A neutral O vacancy in ZnAl2O4 spinel (space group Fd-3m) (28-atom cell) was studied in HSE06@PBE, where its calculated largest energy gap near the Fermi level equals 3.578 eV and its calculated energy separation between the highest filled and lowest empty states equals 3.578 eV.

the magnesium zinc oxide MgZn2O3 (space group #12) was studied in LDA, where its calculated largest energy gap near the Fermi level equals 1.613 eV and its calculated energy separation between the highest filled and lowest empty states equals 1.613 eV. Experiment gives MgZn2O3 (alloy, P63mc) a band gap of 3.99 eV (film, optical transmission).